DFT (LDA) predicts that a neutral Cu interstitial in galena (PbS) (space group Fm-3m) (32-atom cell) has a calculated largest gap near E_F of 0.243 eV and a calculated gap between the highest occupied and lowest unoccupied levels of 0.000 eV. In the lab, undoped PbS (cubic, Fm-3m) shows a band gap of 0.41 eV (298 K). DFT-HSE06 gives NiV2O6 (space group C2/c) (remark: doubtful: two programs disagree under PBEsol) a calculated largest gap near E_F of 4.095 eV and a calculated gap between the highest occupied and lowest unoccupied levels of 4.095 eV. DFT-HSE06 gives a substitutional ruthenium impurity at the titanium site (Ru_Ti) in perovskite YTiO3 (space group Pnma) (1 in 8) (remark: doubtful) a calculated largest gap near E_F of 0.799 eV. Measurements on undoped YTiO3 (Pnma) find a band gap of 1.0 eV (Mott gap, approximate). CAM-B3LYP predicts that vysotskite (PdS) (space group P4_2/m) has a calculated largest gap near E_F of 3.433 eV and a calculated gap between the highest occupied and lowest unoccupied levels of 3.433 eV. In experiments on it, the optical gap is 1.6 eV (at an unstated temperature). B1WC predicts that a substitutional bismuth impurity at the tin site (Bi_Sn) (site 1 of 2) in BeZnSn2As4 (space group I-4) (1 in 10) (remark: doubtful: a hybrid seldom loses a moment, so this one has probably kept a false state from its start) has a calculated largest gap near E_F of 0.674 eV, a calculated gap between the highest occupied and lowest unoccupied levels of 0.000 eV, a M_tot per cell of 0.000 μB and a maximum local spin moment of 0.000 μB. DFT-HSE06 predicts that a substitutional antimony impurity at the magnesium site (Sb_Mg) in Ca3MgO4 (space group Cmmm) (1 in 4) has a calculated largest gap near E_F of 2.436 eV and a calculated gap between the highest occupied and lowest unoccupied levels of 0.000 eV. r²SCAN-L gives Mn substituting for Hf in cotunnite HfO2 (space group Pnma) (1 in 8) a calculated largest gap near E_F of 2.186 eV and a calculated gap between the highest occupied and lowest unoccupied levels of 2.186 eV. In the lab, undoped HfO2 (phase not stated) shows a band gap of 5.8 eV (approximate value). DFT-HSE06 gives a substitutional tin impurity at the aluminum site (Sn_Al) in H6AlO4I (space group C2/c) (1 in 4) a calculated largest gap near E_F of 1.802 eV, a calculated gap between the highest occupied and lowest unoccupied levels of 1.421 eV, a M_tot per cell of 1 μB and a maximum local spin moment of 0.249 μB. DFT (LDA) predicts that GaAl2B3N6 (space group Pm) has a calculated largest gap near E_F of 2.976 eV and a calculated gap between the highest occupied and lowest unoccupied levels of 2.976 eV. r²SCAN+D3(BJ) gives Ba3NF3 (space group P2_1/m) a calculated largest gap near E_F of 1.540 eV and a calculated gap between the highest occupied and lowest unoccupied levels of 1.540 eV. B3LYP predicts that cubic SnO2 (space group Pa-3) has a calculated largest gap near E_F of 2.562 eV and a calculated gap between the highest occupied and lowest unoccupied levels of 2.562 eV. In experiments on SnO2 (rutile, P42/mnm), the band gap is 3.5 eV. DFT-HSE06 gives Br substituting for O (next to 2 Ba and 4 Sr) in BaSr3O4 (space group Pm-3m) (1 in 16) a calculated largest gap near E_F of 3.703 eV and a calculated gap between the highest occupied and lowest unoccupied levels of 0.000 eV.